Computed values

SiO₂ (C222₁) | non-SCC DFTB (tight binding) | volume 13.9 Å³/atom; vs experiment: volume 15.08 Å³/atom (diffraction)
LaIrSi₃ (I4mm), neutral iridium monovacancy, 25-atom cell | optB88-vdW | density of electronic states g(E) within roughly 0.4 eV on either side of the Fermi level 0.348 states/eV per atom
HfTiGe2Si2 (C2), (100) surface, 4.4 Å film | DFT-PBE | work function Φ 4.24 eV
Sc4InN5 (I4/mmm) | DFT-PBE | computed lowest direct bandgap 0.255 eV
In₅As₄Sb (R3m), iron atom occupying an indium lattice site (site 5 of 5), 6.67% Fe | DFT-PBE (remark: doubtful: the moment doesn't fit the electron count, so bands are partly filled on this k-mesh) | net magnetic moment of the simulation cell (spin only) 4.337 μB | largest atomic spin magnetic moment 3.192 μB
Ge4SSe3 (Pm), Al substituting for Ge (site 4 of 4), 25% Al | r2SCAN+rVV10 | mean dopant-site bond length (CN = 3) 2.414 angstrom
Ge₃N₄ (I4̄3d), carbon atom occupying a nitrogen lattice site, 1 in 16 | PBE0@PBE | computed maximum bandgap in the neighbourhood of the Fermi energy 2.893 eV | computed E_gap (HOMO-LUMO) 2.893 eV | net magnetic moment of the simulation cell (spin only) 1 μB | largest atomic spin magnetic moment 0.237 μB
Mg₂ZnO₃ (P3̄m1), antimony atom occupying a zinc lattice site, 1 in 6 | DFT-HSE06 | computed maximum bandgap in the neighbourhood of the Fermi energy 2.133 eV | computed E_gap (HOMO-LUMO) 0.000 eV
Co2CSe (Pmn21), (100) surface, 7.0 Å film | DFT-PBE | work function Φ 5.14 eV
HfTa₄C₅ (R3̄m), zirconium atom occupying a hafnium lattice site, 1 in 4 | DFT-PBEsol | substitution energy E_sub 0.14 eV
Zr₅ScGaTe₂ (Amm2) | DFT-r2SCAN | average distance between Zr and its 11 nearest neighbours 3.162 angstrom
NaCl-type CsBr, (001)-oriented surface, 7.2 Å film | DFT-PBEsol | ionisation energy 5.66 eV; vs experiment: CsBr (Pm-3m): ionisation energy 7.29 eV (photoelectric threshold)
Ge₃Si₅ (R3m), neutral silicon on the germanium site (site 3 of 3), 32-atom cell, Si-rich | DFT-r2SCAN (remark: doubtful: it includes the strain energy of another functional's geometry) | defect formation enthalpy ΔHf 0.08 eV
TaNbC₂ (P6̄m2), (112̄0)-oriented surface, 7.3 Å film | DFT-r2SCAN | work function Φ 4.12 eV
ZrNbC2 (R-3m), neutral Nb vacancy, 28-atom cell, from the pure elements | DFT (LDA) (remark: doubtful: it includes the strain energy of another functional's geometry) | defect formation enthalpy ΔHf 7.15 eV
TaN (P-62m), C substituting for N, 1 in 18 | DFT-PBEsol | density of electronic states g(E) within roughly 0.4 eV on either side of the Fermi level 0.090 states/eV per atom
Pb₂Ge₆S₃Se₅, isolated sheet | DFT-PBE | average nearest-neighbor distance ⟨dNN⟩ 2.549 angstrom | distance between the outermost atomic planes 8.887 angstrom | a-axis lattice constant 4.005 angstrom | lattice parameter b 8.587 angstrom | average distance between Pb and its 3 nearest neighbours 2.848 angstrom
LaYGeO₅ (Pc), nitrogen atom occupying an oxygen lattice site (site 4 of 10), 1 in 20 | DFT-PBE | a-axis lattice constant 9.589 angstrom | lattice parameter b 7.251 angstrom | length of lattice vector c 7.009 angstrom | avg. dopant–NN distance 1.809 angstrom | lattice volume change on a per-atom basis 1.237 %
Ga₃Al₂Sb₅ (R3m), (112̄0)-oriented surface, 6.6 Å film | DFT-PBE | average nearest-neighbor distance ⟨dNN⟩ 2.689 angstrom | distance between the top and bottom atomic planes of the slab 4.930 angstrom | minimum atomic pair distance r_min 2.675 angstrom
LaThRu₆B₄ (P6/mmm) | r2SCAN+SOC | density of electronic states g(E) within roughly 0.4 eV on either side of the Fermi level 0.647 states/eV per atom | mixing energy relative to ThRu₃B₂ and LaRu₃B₂ in the P6/mmm structure -0.068 meV per atom
NbMo₂ (P3̄m1) | AM05 | density of electronic states g(E) within roughly 0.2 eV on either side of the Fermi level 0.892 states/eV per atom
Al₂B₂N₃P (Cm), (010)-oriented surface, 5.4 Å film | DFT-PBE | ionisation energy 4.88 eV
α-Cr, (110)-oriented surface, 10.0 Å film | MACE-MPA-0 (machine-learned potential) | surface energy 3.07 J/m^2; vs experiment: Cr (bcc, Im-3m): mean surface energy 2.2 J/m²
Au₂Ge (I4₁/amd) | DFT-PBEsol | computed energy gap 0.00 eV